{"compound": "NaScRuH₆", "space_group": "F4̄3m", "system": "on the lattice of NaYRuH6", "method": "r²SCAN", "lowest zone-center optical phonon frequency (negative if imaginary) [cm^-1]": 85.63, "mean electronic dielectric constant ε_∞": 5.776, "zero-frequency electronic refractive index (directional average)": 2.403, "linear birefringence (e-ray index minus o-ray index)": 0.000}
{"compound": "Cu₇AgO₄", "space_group": "C2/m", "method": "GGA-PBEsol", "cell volume per atom [Å3/atom]": 13.3}
{"compound": "MgGeAs₂O₈", "space_group": "C2/m", "method": "r2SCAN+rVV10", "ΔE_f [eV per atom]": -1.78}
{"compound": "Na₂Be₂SbAs", "space_group": "P6̄m2", "system": "1 + 1 superlattice", "method": "PET-MAD-S 1.6 (machine-learned potential)", "incompressibility [GPa]": 38}
{"compound": "SnReS₃Se", "space_group": "P3m1", "method": "rVV10", "electronic density of states near the Fermi level (within about 0.2 eV) [states/eV per atom]": 0.441, "elastic modulus C11 [GPa]": 129.5, "elastic modulus C12 [GPa]": 79.57, "elastic modulus C13 [GPa]": 13.34, "elastic modulus C33 [GPa]": 53.33, "elastic modulus C44 [GPa]": -16.31}
{"compound": "Ti₅Ta", "space_group": "P6̄2m", "method": "PET-OMAD-S (machine-learned potential)", "lowest zone-center optical phonon frequency (negative if imaginary) [cm^-1]": 110.6}
{"compound": "KLiTlSb", "space_group": "R3m", "method": "SCAN", "remark": "doubtful: it includes the strain energy of another functional's geometry", "ΔE_f [eV per atom]": -0.45}
{"compound": "Zr₃Cu₄Ga₂", "space_group": "P6̄2m", "method": "HISS", "cell volume per atom [Å3/atom]": 16.1}
{"compound": "W₅Mo", "space_group": "P3̄m1", "system": "on the lattice of Ta5Mo", "method": "GGA-PBEsol", "ρλ along the c-axis [10⁻¹⁶ Ω m²]": 8.779}
{"compound": "NaCl-type yttrium monoselenide", "method": "HSE", "calculated energy band gap [eV]": 0.00, "lab value": "band gap = 0 eV (a metal, no gap)"}
{"compound": "TaMo₃", "space_group": "Immm", "method": "r²SCAN", "cell volume per atom [Å3/atom]": 16.1}
{"compound": "Ba₂Ir₂Zn", "space_group": "Immm", "method": "PET-OMat-S (machine-learned potential)", "lowest zone-center optical phonon frequency (negative if imaginary) [cm^-1]": 50.92}
{"compound": "Pb3HgSe3Te", "space_group": "R3m", "method": "r²SCAN", "calculated energy band gap [eV]": 0.49}
{"compound": "YGaAl₂N₄", "space_group": "Pmm2", "system": "+3.6% uniaxial strain along [010], other dimensions held", "method": "r²SCAN", "lowest zone-center optical phonon frequency (negative if imaginary) [cm^-1]": 132.1, "mean electronic dielectric constant ε_∞": 5.477, "zero-frequency electronic refractive index (directional average)": 2.340}
{"compound": "AgAlTe₂ (silver aluminum telluride)", "space_group": "P4₂/m", "method": "r²SCAN", "cell volume per atom [Å3/atom]": 36.2, "lab value": "AgAlTe2 (I-42d): volume = 29.31 Å³/atom (diffraction)"}
{"compound": "W2IrAg", "space_group": "Pmmm", "method": "optB88-vdW", "electronic density of states near the Fermi level (within about 0.2 eV) [states/eV per atom]": 0.581, "average band velocity magnitude at E_F [10⁵ m/s]": 4.447}
{"compound": "Rb₂HfF₆ (rubidium hexafluorohafnate)", "space_group": "P3̄m1", "method": "r2SCAN-L", "cell volume per atom [Å3/atom]": 16.8, "lab value": "volume = 17.43 Å³/atom (diffraction)"}
{"compound": "Pd2Ge", "space_group": "P4/nmm", "method": "r²SCAN", "cell volume per atom [Å3/atom]": 15.5}
{"compound": "Sc3Ni2Zn", "space_group": "P4/mmm", "method": "AM05", "ΔE_f [eV per atom]": -0.43}
{"compound": "MgCdZn₄Te₆", "space_group": "Pmm2", "method": "PET-OMat-S+D3(BJ) (machine-learned potential)", "incompressibility [GPa]": 45}
{"compound": "Cd₃ZnS₃Te", "space_group": "Pm", "system": "+1% biaxial strain in the (010) plane", "method": "Stillinger-Weber (force field)", "strain energy per atom [meV atom⁻¹]": 1.984, "average in-plane stress (tensile positive) [GPa]": 1.224}
{"compound": "Fr2KYCl6", "space_group": "Fm-3m", "method": "GGA-PBEsol", "VRH shear modulus G [GPa]": 7.34, "Hill Young's modulus E_H [GPa]": 19.39, "elastic modulus C11 [GPa]": 43.20, "elastic modulus C12 [GPa]": 5.59, "elastic modulus C44 [GPa]": 3.43}
{"compound": "V₃ReW₂P₆", "space_group": "P3̄1m", "method": "r2SCAN+SOC", "electronic density of states near the Fermi level (within about 0.4 eV) [states/eV per atom]": 0.430, "E_mix (ref. VWP₂ and VReP₂, both P3̄m1) [meV atom⁻¹]": -8.345}
{"compound": "LuCu₄In", "space_group": "F4̄3m", "system": "+3.6% biaxial strain in the (001) plane, other dimensions held", "method": "r2SCAN+SOC", "electronic density of states near the Fermi level (within about 0.2 eV) [states/eV per atom]": 0.116, "strain energy per atom [meV atom⁻¹]": 30.26, "average in-plane stress (tensile positive) [GPa]": 8.200}